MgTa2O6 (space group P42/mnm)
functional: TPSS
calculated lowest direct bandgap: 2.992 eV
observed: band gap 4.28 eV (absorption edge in optical transmission)

HfZrMo4O16 (space group Pm)
functional: DFT-r2SCAN
cell volume per atom: 18 Å3/atom

CuInSnTeSe3 (space group P1)
functional: DFT-PBEsol
cell volume per atom: 27 Å3/atom

Nb6W (space group R-3, #148)
functional: vdW-DF-cx
DOS within ~0.2 eV of EF: 1.213 states/eV per atom

Ca2LaYMg4Si4 (space group C2/m, #12)
functional: MACE-MPA-0 (machine-learned potential)
Voigt–Reuss–Hill shear modulus: 36.71 GPa
Hill-averaged Young's modulus: 88.27 GPa
ν_VRH: 0.202
longitudinal wave speed cL in a polycrystal: 5.586 km s⁻¹
aggregate shear-wave velocity VS: 3.412 km s⁻¹
ΘD (elastic): 396.1 K

C22H12N2O2S (space group P-1), at 4 GPa
functional: optB88-vdW
calculated lowest direct bandgap: 0.587 eV

CrNb2CN2 (space group I4/mmm, #139)
functional: PET-OMat-S (machine-learned potential)
bulk modulus B0: 224 GPa

PtPd2In (space group P4/mmm, #123)
functional: optB88-vdW
formation energy from the elements: -0.4 eV atom⁻¹

RbTiSe2 (space group C2/c)
functional: DFT-PBEsol
largest on-site spin moment: 0.814 μ_B

ordered Sc2MnFeSi1.5Ge0.5 (space group Pm, #6), -1.5% isotropic strain within the (010) plane
functional: DFT-r2SCAN
maximum first-shell Ge–neighbour separation r_max: 2.787 angstrom
relative change in the (010) interplanar spacing: 1.252 %

In4BP5 (space group I-4m2, #119)
functional: MACE-MPA-0 (machine-learned potential)
bulk modulus B0: 77 GPa

ZnNbF6 (space group Fm-3m), -1% biaxial strain in the (001) plane
functional: vdW-DF-C09
strain energy Es: 2.740 meV per atom
average in-plane normal stress (+ tensile, − compressive): -2.861 GPa